First-principles data

VOCl (Pmmn) by r²SCAN0 -> spin moment of V 1.54 μB; vs lab value: ordered moment 1.3 μB (for V, roughly, at 2 K, by neutron diffraction, on a powder)
VCl₃ (R-3) by RPBE (remark: it relaxed far from the starting structure) -> spin moment of V 1.80 μB
NaV₂O₄ (C2/c) by revPBE -> spin moment of V 1.15 μB
Ru2VGe (Fm-3m) by PBE0 -> spin moment of V 1.09 μB